First-principles data

At the PBEsol level, In4 O4 S1 Se1 (Pmmm, no. 47) ((001)-plane biaxial strain: +2%) shows a lattice constant a of 3.675 Å, a lattice constant b of 4.182 Å, a lattice constant c of 11.58 Å, a density of 5.918 g/cm³, a mean distance to the nearest neighbour of 2.284 Å and a shortest distance from In to its first shell of neighbours of 2.188 Å.
At the PBE level, Hf3 Ni3 Sb4 (I4̄3d, no. 220) shows a lattice constant a of 9.082 Å. Experimentally, it has a = 9.016 Å (Guinier powder X-ray diffraction).
According to PBEsol, Co1 Mn1 Ni1 Pt1 (Imma, no. 74) ((001)-plane biaxial strain: -2%) has a lattice constant a of 5.111 Å, a lattice constant b of 7.118 Å, a lattice constant c of 5.188 Å, a density of 12.94 g/cm³, a mean distance to the nearest neighbour of 2.546 Å and a shortest distance from Pt to its first shell of neighbours of 2.546 Å.
At the r2SCAN level, B11 ZrAg (P4/nmm, no. 129) shows a lattice constant a of 3.481 Å, a lattice constant c of 6.603 Å, a density of 8.264 g/cm³, a mean distance to the nearest neighbour of 2.908 Å, a shortest distance from Zr to its first shell of neighbours of 2.939 Å and a longest distance from Zr to its first shell of neighbours of 3.507 Å. When it is measured, a = 3.47 Å (TiCu type (B11)).